DFT results

monoclinic SnZnMn₆ [Pm, monoclinic] (under 4 GPa pressure) was studied in PBEsol, where its mean atomic volume equals 12.3 Å^3/atom.

Within HSE06, monoclinic AlRbP [C2/m, monoclinic] (uniaxial strain ∥ [010]: -1.6%) is found to have a calculated minimum direct band gap of 1.809 eV, a harmonic average of the effective mass of holes over crystal directions of 0.490 m_0, an E_strain of 1.530 meV atom⁻¹ and a uniaxial stress σ (positive in tension) of -1.183 GPa.

Sc4AsTe4 [I4/m] was studied in WC, where its electronic DOS in a window of about ±0.2 eV centered on the Fermi energy equals 0.404 states/eV per atom.

tetragonal FeNb₈ [I4/mmm, tetragonal] was studied in PBEsol, where its electronic DOS in a window of about ±0.2 eV centered on the Fermi energy equals 0.941 states/eV per atom.

monoclinic CrBiI₆ [C2, monoclinic] was studied in LAK, where its harmonic average of the effective mass of holes over crystal directions equals 1.350 m_0 and its largest atomic spin magnetic moment equals 3.157 μB.

tetragonal AuAgCu₄Y₆ [I4/mmm, tetragonal] was studied in HSEsol, where its calculated VBM–CBM gap equals 0.00 eV.

Within MACE-MPA-0+D3(BJ) (machine-learned potential), KIrS2 [P-3m1] is found to have an arithmetic mean of the Voigt and Reuss shear moduli of 38.86 GPa, a VRH Young's modulus of 98.53 GPa, a stiffness matrix element C11 of 155.6 GPa, a stiffness matrix element C12 of 54.06 GPa, a stiffness matrix element C13 of 34.45 GPa and a stiffness matrix element C33 of 99.80 GPa.

Within PBEsol, tetragonal Zr₂N₂O [I4/mmm, tetragonal] (remark: doubtful) is found to have an electron effective mass m* of 0.32 m_0.

Within N12-SX, rhombohedral Hf₂ScLiO₆ [R3, rhombohedral] (remark: doubtful) is found to have a harmonic average of the effective mass of holes over crystal directions of 2.122 m_0.

trigonal CdAgNaSeS [P3m1, trigonal] was studied in M06, where its calculated VBM–CBM gap equals 1.53 eV.

Measurements on unstrained TiNi (P-3) find a volume of 13.66 Å³/atom (diffraction). Within MEAM (force field), R-phase TiNi [P-3, trigonal] ((0001) in-plane biaxial strain of +1%) (remark: doubtful) is found to have a mean atomic volume of 13.7 Å^3/atom.

orthorhombic ordered Cs₀.₅Rb₁.₅PF₅ [Pmm2, orthorhombic] was studied in r²SCAN+D4, where its mean atomic volume equals 19.2 Å^3/atom.

trigonal MnTiHfCa₃O₉ [P3m1, trigonal] was studied in HSE06, where its calculated VBM–CBM gap equals 3.52 eV.

tetragonal ordered Cs₀.₂₅Rb₀.₂₅K₀.₅SrBi [I4mm, tetragonal] (+1.6% equibiaxial strain in (001), other strain components zero) was studied in PBEsol, where its strong optical absorption onset E_onset at 10 μm⁻¹ equals 1.648 eV, its reflectivity R(λ = 589 nm) equals 36.76 %, its optical constant n at 589 nm equals 3.718, its k at 589 nm equals 1.121, its optical constant n at 193 nm equals 0.767 and its k at 193 nm equals 0.892.

monoclinic Pd₇Pt₅ [Cm, monoclinic] was studied in EAM (force field), where its arithmetic mean of the Voigt and Reuss shear moduli equals 62.52 GPa, its VRH Young's modulus equals 173.3 GPa, its Hill-averaged Poisson ratio equals 0.386, its polycrystalline longitudinal sound velocity equals 4.565 km/s, its speed of sound (shear waves, polycrystal) equals 1.966 km/s and its Debye temperature from elastic constants equals 269.9 K.

Within HSE06+D3, trigonal ordered Sn₀.₈Ge₀.₂S₀.₈Se₁.₂ [P3m1, trigonal] is found to have a mean atomic volume of 24.6 Å^3/atom.